monoclinic Sn<sub>2</sub>TeSeO<sub>10</sub> (#5) / r2SCAN-L / average electron effective mass 0.45 m0
YGe (I41/amd), (001) surface, 21.3 Å film / LDA / electronic density of states near the Fermi level (within about 0.2 eV) 0.694 states/eV per atom
hexagonal CuCaAs (#187) / SevenNet-0 (machine-learned potential) / B<sub>0</sub> 66 GPa
monoclinic Cd<sub>2</sub>BaCs<sub>2</sub>Se<sub>4</sub> (#12), S at the Se position (S<sub>Se</sub>) (3-fold site), 1 out of 12 / SevenNet-l3i5 (machine-learned potential) / energy of substitution 0.06 eV
rhombohedral Sc<sub>2</sub>SbS (#166), Te at the S position (Te<sub>S</sub>), 1 out of 7 / SevenNet-0 (machine-learned potential) / energy of substitution 1.26 eV
L12 TiAl3 (Pm-3m) / r2SCAN / ΔE<sub>f</sub> -0.42 eV atom⁻¹; vs experiment: TiAl3 (DO22, I4/mmm): formation enthalpy -146.4 kJ/mol (298 K)
triclinic SrAs<sub>2</sub>S<sub>4</sub> (#1) / PBEsol / B<sub>0</sub> 22 GPa
trigonal ZrHfCSb (#164) / r2SCAN / theoretical band gap E<sub>g</sub> 0.00 eV
G-phase Al<sub>12</sub>Mn, Au at the Al position (Au<sub>Al</sub>), 4.17% Au doping / SCAN+rVV10 / electronic density of states near the Fermi level (within about 0.4 eV) 0.318 states/eV per atom
orthorhombic K<sub>2</sub>BC<sub>3</sub>N<sub>3</sub> (#43), P at the N position (P<sub>N</sub>) (5-fold site), 1 out of 12 / r2SCAN+D3(BJ)-ATM / energy of substitution 2.14 eV
rhombohedral TmNaS<sub>2</sub> (#166) / r2SCAN / net magnetic moment μ 0.50 μB/atom
orthorhombic CoRhMoTa (#69) / GAM / ΔE<sub>f</sub> -0.05 eV atom⁻¹
Co3AuN (Pm-3m), neutral Au vacancy, 35-atom cell / HSE06 (remark: doubtful: the cells may be in different spin or electronic states, so their differences needn't come from the stated change) / total spin magnetic moment of the cell 37.16 μ_B / maximum site-projected spin moment 1.852 μ_B
Pd2B (Pnnm), (001) surface, 4.7 Å film / r2SCAN+SOC / work function 4.77 eV
orthorhombic GaSeF (#58) / MS-B86bl / average electron effective mass 0.30 m0
hexagonal Cu<sub>3</sub>P, As at the P position (As<sub>P</sub>), 1 out of 6 / PBEsol / energy of substitution 0.57 eV
tetragonal Ru<sub>2</sub>Mn<sub>4</sub>Nb<sub>5</sub>Hf (#107), two solute atoms near each other / HSE06 (remark: doubtful: it includes the strain energy of another functional's geometry) / pairwise interaction energy ΔE<sub>int</sub> (positive = repulsive) -0.238 eV
roquesite (InCuS<sub>2</sub>), Sb at the Cu position (Sb<sub>Cu</sub>), 1 out of 8 / HSE06 / theoretical maximum gap around the Fermi energy 0.990 eV / theoretical energy of the lowest unoccupied state relative to the highest occupied state 0.990 eV; vs experiment: undoped InCuS2 (I-42d): band gap 1.5 eV (optical absorption and thermoreflectance)
LaPd2F8 (C2/m) / PBEsol (remark: doubtful: a missing or small moment may come from starting with too little spin, or none) / electronic density of states near the Fermi level (within about 0.4 eV) 0.230 states/eV per atom
tetragonal Ta<sub>2</sub>LaSi<sub>2</sub>C (#123) / r2SCAN / length of lattice vector a 4.300 Å / lattice parameter c 5.708 Å / theoretical density 8.953 g/cm3 / mean nearest-neighbour (NN) spacing 2.360 Å / average nearest-neighbor distance around Si (CN = 5) 2.649 Å
Mg2ZnS2Se (Cmc21), Cu substituting for Zn, 1 in 8 / PBEsol / total spin magnetic moment of the cell 1 μ_B / maximum site-projected spin moment 0.338 μ_B
AlCr<sub>4</sub>, (110) surface slab, ~9 Å thick ({310} of the parent cubic lattice) / PBEsol / work function 3.93 eV
Al7PSb6 (I-4m2), Zn substituting for Al (site 1 of 4), 1 in 14 / HSE06 (remark: doubtful) / total spin magnetic moment of the cell 0.000 μ_B / maximum site-projected spin moment 0.000 μ_B
rhombohedral PtK<sub>4</sub>P<sub>2</sub> (#166), Sr at the K position (Sr<sub>K</sub>) (6-fold site), 1 out of 16 / AM05 (remark: doubtful: it includes the strain energy of another functional's geometry) / energy of substitution -1.22 eV
tetragonal SnPd<sub>5</sub>Se (#123), neutral Se vacancy (V<sub>Se</sub>), periodic cell with 28 atoms / mBEEF / electronic density of states near the Fermi level (within about 0.4 eV) 0.441 states/eV per atom
triclinic W<sub>2</sub>S<sub>3</sub>Se (#1), P at the S position (P<sub>S</sub>) (site 2 of 3), 1 out of 18 / r2SCAN+D3(BJ) / length of lattice vector a 5.564 Å / cell parameter along the b axis 6.422 Å / lattice parameter c 6.472 Å / mean distance between the dopant and its 3 nearest neighbours 2.422 Å / relative change in volume per atom -0.865 %
rhombohedral SiO<sub>2</sub> (10-10) surface (#155), 4.6 Å thick film / HSE06@PBE / theoretical E<sub>g</sub>^dir 5.695 eV; vs experiment: bulk SiO2 (P42/mnm): optical gap 8.75 eV (single crystal, 290 K, optical absorption threshold)
tetragonal AlFrGe (#129), Si at the Ge position (Si<sub>Ge</sub>), 1 out of 8 / PBEsol / energy of substitution 0.33 eV
HfWRuC (P-6m2), Mo substituting for W, 1 in 8 / HSE12s / electronic density of states near the Fermi level (within about 0.4 eV) 0.419 states/eV per atom
ScFeSi (P4/nmm), (100) surface, 5.8 Å film / HSE06 (remark: doubtful: it includes the strain energy of another functional's geometry) / surface energy σ 2.29 J/m²
stannite CdAg<sub>2</sub>GeSe<sub>4</sub> (100) surface (#121), 5.9 Å thick film / LDA (remark: doubtful: it includes the strain energy of another functional's geometry) / surface energy σ 0.58 J/m²
monoclinic Pb<sub>2</sub>Sc (#11) / optPBE-vdW / average volume per atom 26.9 Å^3/atom